Calculated properties

NbRuSi (No. 216), cell parameters taken from VRuSi; PBEsol; electrical resistivity at 300 K 45 μΩ-cm
zinc-blende cadmium(II) selenide; PW91; V/N 30 A^3/atom; vs experiment: CdSe (P63mc): volume 28.05 Å³/atom (diffraction)
HfTiGe (No. 160); PET-OMat-S (machine-learned potential) (remark: without LO-TO splitting); highest Γ-point phonon frequency 277 1/cm
YAlN₂ (No. 156), +3% (0001) biaxial strain; GW (G₀W₀@PBE); computed VBM–CBM gap 2.5 eV
rock-salt InSb (Fm-3m); PET-OMAD-S (machine-learned potential); V/N 27 A^3/atom; vs experiment: InSb (F-43m): volume 33.98 Å³/atom (diffraction)
rubidium hyperoxide (RbO₂) (No. 139); LDA; DOS near E_F (about ±0.2 eV) 1.681 states/eV per atom; average Fermi velocity 1.249 10⁵ m/s; C11 49.74 GPa; C12 43.39 GPa; C13 5.04 GPa; C33 122.9 GPa
Ta₂GaC MAX phase; r2SCAN; V/N 14 A^3/atom
anatase-type tin(IV) oxide; LDA; V/N 13 A^3/atom; vs experiment: SnO2 (P42/mnm): volume 11.92 Å³/atom (diffraction)
zinc-blende ZnS (No. 216), at 12 GPa; GW (G₀W₀@PBEsol); computed lowest direct bandgap 3.904 eV; vs experiment: ZnS (cubic, F-43m) at ambient pressure: band gap 3.68 eV (298 K)
LaGa₆ (No. 221); PBEsol (remark: doubtful: the average over energy may be far from the value at the Fermi level itself, and can even change the other way); DOS near E_F (about ±0.2 eV) 0.895 states/eV per atom
YGaN₂ (No. 115), -0.75% (110) biaxial strain; PBEsol; K_0 140 GPa
rock-salt NaCl (Fm-3m), +0.75% biaxial strain in the (001) plane; optB88-vdW; strain energy E_s 0.127 meV/atom; average in-plane stress (tensile positive) 0.496 GPa
WMoSi₄ (No. 65); PET-MAD-S 1.6 (machine-learned potential); wavenumber of the lowest-lying optical phonon at the Brillouin zone centre (negative if imaginary) 196.0 1/cm
lutecium (Lu) (No. 194); MACE-MPA-0 (machine-learned potential); wavenumber of the lowest-lying optical phonon at the Brillouin zone centre (negative if imaginary) 52.54 1/cm
InGaN2 (P-4m2); PET-OMAD-S (machine-learned potential); V/N 13 A^3/atom
TiNbN (No. 156); r2SCAN; DOS near E_F (about ±0.2 eV) 0.266 states/eV per atom; average Fermi velocity 3.314 10⁵ m/s